Calculated properties

| Compound | Symmetry | System | Functional | Remark | Result | measured |
|---|---|---|---|---|---|---|
| Ba$_{2}$PtCu intermetallic | #160 | - | SCAN | - | computed band gap 0.00 eV | - |
| CO$_{2}$ | #136 | - | rev-vdW-DF2 | - | average electron effective mass 0.73 m₀ | - |
| In2Si | Fm-3m | - | WC | - | heat of formation 0.22 eV atom⁻¹ | - |
| ordered Mg$_{0.5}$Cd$_{0.5}$H$_{2}$F$_{4}$ | #22 | - | SevenNet-0+D3(BJ) (machine-learned potential) | without LO-TO splitting | top zone-centre optical mode 1697 cm-1 | - |
| MgIrAgIn intermetallic | #111 | - | r2SCAN | - | atomic volume 17.1 Å³/atom | - |
| VPt3 | Pmmn | - | PBEsol | - | average DOS within approximately ±0.2 eV of the Fermi level 0.888 states/eV per atom | - |
| MgHgZnTe3 | Imm2 | +3.6% shear strain between [010] and [001] | vdW-DF-C09 | - | average electron effective mass 0.07 m₀ | - |
| ScGa$_{2}$ intermetallic | #191 | - | revTPSS | - | atomic volume 17.0 Å³/atom | ScGa2 (Imma): volume 18.06 Å³/atom (diffraction) |
| LaCoPb intermetallic | #129 | - | MACE-MPA-0 (machine-learned potential) | - | lowest Γ-point phonon frequency excluding acoustic modes (imaginary reported as negative) 42.19 cm-1 | - |
| ScPb2TaO6 | I4/m | at 6 GPa | BEEF-vdW | doubtful: it includes the strain energy of another functional's geometry | H − H(Fm$\bar{3}$m) -14.50 meV per atom | - |
| Au$_{6}$Sn$_{5}$ intermetallic | #15 | (001) in-plane biaxial strain of +0.75% | r2SCAN | - | distance from Sn to its farthest first-shell neighbor 3.047 angstrom; relative change in the (001) interplanar spacing -3.568 % | - |
| lithium iron selenide LiFeSe$_{2}$ | #141 | - | PBEsol | - | atomic volume 16.9 Å³/atom | - |
| Ni6CuAgGa4 | I4/mmm | - | MS-B86bl | - | average DOS within approximately ±0.4 eV of the Fermi level 0.498 states/eV per atom | - |
| Au3Cu | Pm-3m | -1% biaxial strain in the (110) plane | PBEsol | - | strain-induced change in total energy 1.390 meV per atom; half-trace of the in-plane stress tensor (compression negative) -1.675 GPa | - |
| Li$_{2}$SiSO$_{6}$ | #146 | - | PBE0+SOC | - | B$_{0}$ 120 GPa | - |
| iron cobalt germanide FeCo$_{3}$Ge | #63 | at 6 GPa | LDA | - | magnetic moment 1.26 μB/atom | - |
| Cu$_{4}$AgAl$_{5}$ intermetallic | #123 | - | r2SCAN | - | average DOS within approximately ±0.2 eV of the Fermi level 0.302 states/eV per atom | - |
| GaAl4N2As3 | I-4m2 | - | HSE06 | - | B$_{0}$ 108 GPa | - |
| TaPt3 | I4/mmm | - | MACE-MPA-0 (machine-learned potential) | - | Hill-averaged shear modulus G$_{H}$ 106.1 GPa; VRH Young's modulus 283.4 GPa; c$_{11}$ 398.9 GPa; c$_{12}$ 232.1 GPa; c$_{13}$ 225.8 GPa; c$_{33}$ 412.9 GPa | - |
| MgY2SiO6 | R-3 | - | MACE-MPA-0 (machine-learned potential) | without LO-TO splitting | top zone-centre optical mode 719 cm-1 | - |
| MnCoF6 | R-3 | - | r2SCAN | not the ground state | lowest Γ-point phonon frequency excluding acoustic modes (imaginary reported as negative) 130.2 cm-1 | - |
| Fe | #225 | uniaxially strained by +1.5% along [111], zero transverse strain | GW (G₀W₀@PBE) | - | computed band gap 0.00 eV | unstrained Fe (Im-3m): band gap 0 eV (a metal, no gap) |
| Au8AgSn2 | C2/m | -0.5% uniaxial strain along [100] | PBEsol | - | cell parameter a 15.20 angstrom; b-axis lattice constant 4.158 angstrom; lattice constant c 6.569 angstrom; mass density 15.90 g/cm^3; mean NN distance 2.877 angstrom; d$_{min}$(Ag–first shell) 2.889 angstrom | - |
| Sn$_{3}$SbO$_{4}$F$_{3}$ | #146 | - | LDA | - | computed band gap 2.39 eV | - |